tetragonal CuBaTeF in P4/nmm, tetragonal, geometry optimized with r2SCAN by GLLB-SC -> theoretical smallest direct band-gap energy Eg,dir 1.81 eV [experimental value: band gap = 2.3 eV]
hexagonal MnBaO3 in P63mc, hexagonal, cell and ions relaxed in r2SCAN+U by r2SCANh -> theoretical smallest direct band-gap energy Eg,dir 3.61 eV
Ni3TeO6 in R3, on the r2SCAN+U structure by HSE06 hybrid DFT -> theoretical smallest direct band-gap energy Eg,dir 3.45 eV [experimental value: band gap = 2.6 eV (single crystal, optical transmittance)]
kotoite (Mg3B2O6) by r2SCANh -> theoretical smallest direct band-gap energy Eg,dir 7.52 eV
α-BiB3O6 in C2 by PBE+D3 -> theoretical smallest direct band-gap energy Eg,dir 4.32 eV
hexagonal CdS, cell and ions relaxed in r2SCAN+rVV10 by r2SCAN with spin-orbit coupling -> theoretical smallest direct band-gap energy Eg,dir 1.66 eV [experimental value: band gap = 2.4 eV (bulk)]
3R-InAgO2, geometry optimized with r2SCAN by CAM-B3LYP -> theoretical smallest direct band-gap energy Eg,dir 5.62 eV [experimental value: smallest direct gap = 3.0 eV (3-layer polytype, powder, diffuse reflectance)]
orthorhombic Na2SiO3 in Cmc21, orthorhombic by PBE+D3 -> theoretical smallest direct band-gap energy Eg,dir 4.35 eV
Ba4Ga4SnSe12 in P-421c by HSE06, corrected for spin-orbit coupling -> theoretical smallest direct band-gap energy Eg,dir 2.28 eV [experimental value: band gap = 2.16 eV (tetragonal)]
wulfenite (MoPbO4) in I41/a, tetragonal, geometry optimized with r2SCAN by HLE17 -> theoretical smallest direct band-gap energy Eg,dir 3.01 eV
hexagonal Ta3Ba4LiO12 in P63mc, hexagonal by HSE06 hybrid DFT -> theoretical smallest direct band-gap energy Eg,dir 4.73 eV
tetragonal zircon VBiO4 in I41/amd, tetragonal by HSEsol -> theoretical smallest direct band-gap energy Eg,dir 3.72 eV
tetragonal MoNa3O4Cl in P4/nmm, tetragonal, geometry optimized with r2SCAN by G₀W₀@r2SCAN -> theoretical smallest direct band-gap energy Eg,dir 7.51 eV
antifluorite PbMg2, geometry optimized with r2SCAN by HSE06 hybrid DFT -> theoretical smallest direct band-gap energy Eg,dir 0.65 eV
monoclinic GeP by HSEsol -> theoretical smallest direct band-gap energy Eg,dir 1.50 eV [experimental value: band gap = 0.9 eV]
defect chalcopyrite CdIn2Te4 in I-4 by HSE06, corrected for spin-orbit coupling -> theoretical smallest direct band-gap energy Eg,dir 1.38 eV [experimental value: smallest direct gap = 1.25 eV (293 K, unpolarized, optical absorption)]
orthorhombic Dy2Ba3P4S16 in Pbcn, orthorhombic by HSEsol (remark: 4f levels left out) -> theoretical smallest direct band-gap energy Eg,dir 3.35 eV
Be2SiO4 in R-3 by B3LYP -> theoretical smallest direct band-gap energy Eg,dir 8.25 eV [experimental value: band gap = 8.5 eV (single crystal, 300 K, estimate from VUV reflection and luminescence excitation spectra)]
monoclinic In2Li2SiS6 in Cc, monoclinic, geometry optimized with r2SCAN by r2SCANh -> theoretical smallest direct band-gap energy Eg,dir 3.27 eV [experimental value: optical gap = 3.61 eV (at an unstated temperature)]
rock salt RbF in Fm-3m, cubic by B3LYP -> theoretical smallest direct band-gap energy Eg,dir 7.74 eV [experimental value: band gap = 10.4 eV]
monoclinic Hg3Cs2I8 in Cm, monoclinic by vdW-DF3-opt2 -> theoretical smallest direct band-gap energy Eg,dir 1.48 eV
half-Heusler CoZrSb by PBE+D3 -> theoretical smallest direct band-gap energy Eg,dir 1.79 eV
cubic BAs in F-43m, on the r2SCAN structure by QSGW -> theoretical smallest direct band-gap energy Eg,dir 4.52 eV [experimental value: smallest direct gap = 4.12 eV (298 K, ellipsometry)]
double perovskite FeNaCs2Cl6 in Fm-3m, cubic, structure optimized with r2SCAN+rVV10+U by B3LYP -> theoretical smallest direct band-gap energy Eg,dir 3.18 eV [experimental value: band gap = 2.48 eV (cubic ordered double perovskite, single crystal, 90 K, optical absorption)]